{"compound": "KPtSnY", "space_group": "F-43m", "method": "HSE06", "computed least direct gap [eV]": 0.50}
{"compound": "Cl6InNa3", "space_group": "P-31c", "method": "HSE06", "computed least direct gap [eV]": 5.40}
{"compound": "dimagnesium diborate", "space_group": "P21/c", "method": "PBE0", "computed least direct gap [eV]": 8.02, "density [g/cm³]": 2.91, "energy above competing phases [meV/atom]": -11, "expt.": "density 2.91 g/cm³ (suanite)"}
{"compound": "MnFeO2", "space_group": "I-42d", "method": "r2SCAN+U", "computed least direct gap [eV]": 0.16}
{"compound": "hafnium oxysulfide", "space_group": "P213", "method": "r2SCAN", "computed least direct gap [eV]": 4.00}
{"compound": "C2CaLiN", "space_group": "Cm", "method": "r2SCAN", "computed least direct gap [eV]": 3.09}
{"compound": "Li12O7", "space_group": "Pmmm", "method": "HSE06", "computed least direct gap [eV]": 5.70}
{"compound": "AgCdCsTe2", "space_group": "I-4m2", "method": "HSE06", "computed least direct gap [eV]": 1.86}
{"compound": "GeLi2Se4Zn", "space_group": "Pc", "method": "HSE06", "computed least direct gap [eV]": 2.99, "expt.": "band gap 2.5 eV (powder, diffuse reflectance)"}
{"compound": "NdS3Tm", "space_group": "P21/m", "method": "HSE06", "remark": "4f levels left out", "computed least direct gap [eV]": 1.34}
{"compound": "BeI2", "space_group": "I-42d", "method": "HSE06", "computed least direct gap [eV]": 4.67}
{"compound": "CsLu3O5", "space_group": "C2/m", "method": "r2SCANh", "computed least direct gap [eV]": 3.61, "density [g/cm³]": 8.12, "energy above competing phases [meV/atom]": 95}
{"compound": "β2-F6Na2Th", "method": "r2SCAN0", "computed least direct gap [eV]": 10.53, "density [g/cm³]": 5.62, "energy above competing phases [meV/atom]": -31}
{"compound": "CdLi2S4Sn", "space_group": "Pmn21", "method": "HSE06", "computed least direct gap [eV]": 3.10, "expt.": "optical gap 3.26 eV (diffuse-reflectance spectroscopy)"}
{"compound": "YSnF7", "space_group": "P21", "method": "HSE06", "computed least direct gap [eV]": 7.51}
{"compound": "BiO6RuSr2", "space_group": "C2/m", "method": "r2SCAN", "computed least direct gap [eV]": 0.75}